Calculated properties

When a Ru substitutional on Ir in tetragonal BaIrNiSi2 (barium iridium nickel silicide) (space group I-4m2) (1 in 5) is calculated with DFT-PBEsol, the density of states within about 0.4 eV of the Fermi level is 0.531 states/eV per atom. We ran DFT (r2SCAN) on an As substitutional on Sb (site 2 of 3) in orthorhombic La2Pd3AuSb4 (lanthanum palladium gold antimonide) (space group C222) (1 in 12) and found that its density of states within about 0.4 eV of the Fermi level is 0.358 states/eV per atom. We ran WC on the (001) surface of tetragonal Pd-Ag compound PdAg2 (space group I4/mmm) (5.9 Å film) and found that its surface energy is 1.27 J/m². When Ti4TaAl5 (space group P2/m) is calculated with PET-OMat-S (machine-learned potential), the volume is 16.3 Å³ per atom. We ran r²SCAN+D4 on a P substitutional on S (site 3 of 4) in trigonal Zn8S4Se3Te (space group P3m1) (1 in 12) (remark: doubtful) and found that its net spin moment of the cell is 0.500 μB and its largest spin moment on one atom is 0.080 μB. When a Pb substitutional on Ga in hexagonal Mo3GaSe3 (molybdenum gallium selenide) (space group P6_3/m) (1 in 4) is calculated with r²SCAN+rVV10, the calculated gap between filled and empty levels is 0.000 eV. When tetragonal NiTa2O6 (nickel tantalum oxide) (space group P4_2/mnm) is calculated with r²SCAN+rVV10, the largest spin moment on one atom is 1.695 μB. In the lab, it shows an ordered moment of 1.93 μB (for Ni, at 2 K, by neutron diffraction, on a powder). We ran DFT (r2SCAN) on a Mn substitutional on Sn in chalcopyrite-type SnZnSb2 (25% Mn) and found that its lattice constant a is 6.254 Å, its lattice constant c is 12.57 Å, its mean distance from the doped site to its 4 nearest neighbours is 2.691 Å and its change in volume per atom is -2.556 %. When Sr3TiAl2O9 (space group P-3m1) is calculated with MS2 (remark: doubtful: the average over energy may be far from the value at the Fermi level itself, and can even change the other way), the density of states within about 0.4 eV of the Fermi level is 0.521 states/eV per atom. We ran GAM on tetragonal Mn-Co-Ga compound MnCo5Ga2 (space group I4/mmm) and found that its density of states within about 0.2 eV of the Fermi level is 0.681 states/eV per atom, its spin polarisation near the Fermi level is -38.10 % and its largest spin moment on one atom is 3.285 μB. When monoclinic Au4In4Bi3Sb (gold indium bismuth antimonide) (space group Cm) is calculated with DFT-PBEsol, the density of states within about 0.4 eV of the Fermi level is 0.420 states/eV per atom. We ran DFT-PBEsol on monoclinic MgHgS2 (magnesium mercury sulfide) (space group Cm) and found that its calculated smallest direct gap is 1.056 eV.